Simulation summary

Rb2Mn3O4 (C2/c) by r²SCAN → cell volume per atom 15.8 Å³/atom
Li4Pd (I4/m) by the RPA on formation and cohesion (on PBEsol's orbitals) → formation energy from exact exchange plus RPA correlation (EXX+RPA) -0.22 eV per atom, RPA cohesive energy 2.10 eV per atom
CoFe3O6 (R3) by HSE → calculated smallest direct band-gap energy E_g,dir 3.09 eV, ρ_calc 5.56 g/cm^3, E_hull (compound itself excluded from the hull) 56 meV atom⁻¹
KTl2AlF6 (Fm-3m) by GLLB-SC → calculated ΔE_g (smallest vertical gap minus band gap, GLLB-SC) 0.00 eV
FeH4NS2 (C2/c) by r²SCAN → maximum local magnetic moment 3.27 μB, μ_0M_s 0.00 T, min(E_non-FM) − E_FM -567 meV per magnetic atom
O4SbV (I41md) by GGA-PBE → cell volume per atom 11.4 Å³/atom
tetragonal O3W (P4/nmm) by r²SCAN → E_form -2.28 eV per atom [measured: O3W (P21/c): formation enthalpy -842.9 kJ/mol]
AgF6K2Ni (P4/mbm) by r2SCAN+U → cell volume per atom 14.3 Å³/atom